Simulation summary

[PBEsol] Mg4Se3Te (#156), neutral Se vacancy defect (site 2 of 3), 32-atom cell, from the pure elements: energy of formation = 3.94 eV
[rev-vdW-DF2] GeBi2Te4 (R3m): cell volume per atom = 32.6 Å³/atom [experiment: GeBi2Te4 (R-3m): volume 29.61 Å³/atom (diffraction)]
[PBE+D3(BJ)] MoNbSe4 (#51), 2D sheet, 3 layers: DOS within ~0.2 eV of EF = 0.627 states/eV per atom
[LDA] Ga2TeSe (#156), 2D sheet, 1 layer: calculated band-gap energy = 1.22 eV [experiment: GaTe0.5Se0.5 (alloy, monoclinic, C2/m): band gap 1.8 eV (nanostructure, photoluminescence)]
[PBEsol] alpha-Ge: cell volume per atom = 23.2 Å³/atom [experiment: volume 22.64 Å³/atom (298 K, diffraction)]
[PBE] Cd3HgMgTe5 (Cm): cell volume per atom = 36.0 Å³/atom
[rSCAN] TaV2C3 (Immm) (remark: doubtful: it includes the strain energy of another functional's geometry): E_form = -0.60 eV/atom
[PBE] RuMoN2 (#194), Sn incorporated on the Mo sublattice, 25% Sn: DOS within ~0.4 eV of EF = 0.692 states/eV per atom
[PBE+D3(BJ)] TiTaS2Te2 (C2/m), sheet, 1 layer: average nearest-neighbor distance = 2.551 Å, thickness t measured between outermost atomic centres = 3.821 Å, lattice parameter a = 3.457 Å, lattice parameter b = 6.060 Å
[r²SCAN] Al2SrSi2(11-20) slab (#164), 12.5 Å film (remark: doubtful: it includes the strain energy of another functional's geometry): surface formation energy = 0.84 J/m^2
[PBEsol+U] Ni3Cs2Se4(110) slab (#69), 8.1 Å film (remark: doubtful: it includes the strain energy of another functional's geometry): surface formation energy = 0.76 J/m^2
[HSE06] BiSbTe3 (#160), 2D sheet, 1 layer (remark: doubtful): VBM depth below vacuum = 5.45 eV
[r²SCAN] L12 AuPd3 (#221), neutral Pd vacancy defect, 32-atom cell, Au-rich (remark: doubtful): energy of formation = 1.05 eV
[PBEsol] Ta3Nb2VAsP5 (Cm): crystal density = 9.098 g/cm3, average nearest-neighbor distance = 2.472 Å, lattice parameter a = 11.70 Å, lattice parameter b = 3.318 Å, unit-cell edge length c = 9.893 Å, angle between the a and c axes of the conventional cell = 106.4 °
[PBEsol+D3(BJ)] zinc-blende GaN(110) slab (#216), 6.3 Å film: VBM depth below vacuum = 5.69 eV [experiment: GaN (P63mc): ionisation energy 7.5 eV (p-type; sum of electron affinity and band gap)]
[PBE] ZrCuSiP (P4/nmm), neutral Si vacancy, 32-atom cell: DOS within ~0.4 eV of EF = 0.218 states/eV per atom
[rVV10] Ge2SSe (Pmc21), sheet, 1 layer: calculated band-gap energy = 1.44 eV [experiment: bulk Ge2SSe (alloy, Pnma): band gap 1.38 eV (polarised absorption and photoreflectance)]
[PBE] RbKGeF6 (P3m1) (remark: doubtful): elastic stiffness c33 = 2.30 GPa, elastic stiffness c44 = 4.76 GPa, νH = 0.035, isotropic aggregate VP = 1.998 km/s, polycrystalline transverse sound velocity = 1.387 km/s, Debye temperature (elastic) = 177.0 K
[PBEsol] AlOs2Ta(110) slab (#225), 8.7 Å film: DOS within ~0.2 eV of EF = 0.604 states/eV per atom
[PBE] SnGe (#186), Sb incorporated on the Ge sublattice, 1 in 18 (remark: doubtful): DOS within ~0.4 eV of EF = 0.146 states/eV per atom
[PBEsol] In6P5As (#21), Zn incorporated on the In sublattice (next to 1 As and 3 P), 1 in 12: calculated largest energy gap near the Fermi level = 0.402 eV, calculated energy gap between occupied and unoccupied states = 0.000 eV
[PBEsol] Zn2SSe (R3m), P substituting for Se, 1 in 7: lattice parameter a = 3.855 Å, unit-cell edge length c = 19.13 Å, average nearest-neighbor distance at the 4-coordinate dopant site = 2.288 Å, volumetric strain based on volume per atom = -0.997 %
[LDA] BiSbSTe2 (#160), 2D sheet, 1 layer (remark: doubtful): VBM depth below vacuum = 5.21 eV
[MACE-MPA-0 (machine-learned potential)] TaNb3Cr8 (P3m1): polycrystalline transverse sound velocity = 2.792 km/s, Debye temperature (elastic) = 387.3 K
[MACE-MPA-0+D3(BJ) (machine-learned potential)] ZrPbGeSiO8 (I-4): E_form = -2.34 eV/atom
[WC] SnGeSi (#156), Ga incorporated on the Sn sublattice (next to 4 Si), 1 in 8: DOS within ~0.4 eV of EF = 0.129 states/eV per atom
[rev-vdW-DF2] beta-SrSi2(100) slab (#141), 4.4 Å film (remark: doubtful): DOS within ~0.2 eV of EF = 0.659 states/eV per atom
[PBE] In2NAs (#160), neutral In vacancy defect (3-fold site), 52-atom cell, from the pure elements (remark: doubtful: it includes the strain energy of another functional's geometry): energy of formation = 1.71 eV
[PBE] LiFeP (P4/nmm): DOS within ~0.4 eV of EF = 0.500 states/eV per atom
[PBEsol] MoWSi4 (#123): lattice parameter a = 3.200 Å, unit-cell edge length c = 7.828 Å, crystal density = 8.122 g/cm3, average nearest-neighbor distance = 2.595 Å, minimum distance between any two atoms = 2.576 Å
[revPBE] anti-rutile Ti2N(001) slab, 7.5 Å film: vacuum work function = 2.42 eV
[LDA] SiSn (#1), Al incorporated on the Si sublattice (site 4 of 4), 1 in 16: DOS within ~0.4 eV of EF = 0.130 states/eV per atom